DFT results

Ga2O(SO4)F2 [Cc] by r2SCAN => cell volume per atom 11.3 Å3/atom
YAgGe [P63mc] by PBE => cell volume per atom 21.4 Å3/atom
Ti3VN4 [Pm-3m] by r2SCAN => cell volume per atom 9.4 Å3/atom
cobalt fluoride [Pa-3] by r2SCAN+U => cell volume per atom 10.7 Å3/atom [expt.: CoF2 (P42/mnm): volume 11.69 Å³/atom (diffraction)]
KZn4P3 [R-3m] by r2SCAN => cell volume per atom 19.9 Å3/atom [expt.: volume 20.19 Å³/atom (200 K, diffraction)]
Ba2NiO4 [Pmn21] by r2SCAN+U => cell volume per atom 16.5 Å3/atom
BaBeNpN3 [Cmcm] by r2SCAN => cell volume per atom 15.0 Å3/atom
silicon [I-42d] by r2SCAN => cell volume per atom 17.9 Å3/atom [expt.: Si (Fd-3m): volume 20.02 Å³/atom (300 K, diffraction)]
CeRh2In [Fm-3m] by PBE => cell volume per atom 19.2 Å3/atom
Mg3BiSb [P3m1] by HSE06+D3 => cell volume per atom 25.2 Å3/atom
ErAuIn [P-62m] by r2SCAN => cell volume per atom 22.2 Å3/atom [expt.: volume 21.80 Å³/atom (diffraction)]
Li2AgTaO4 [P2/c] by r2SCAN => cell volume per atom 10.8 Å3/atom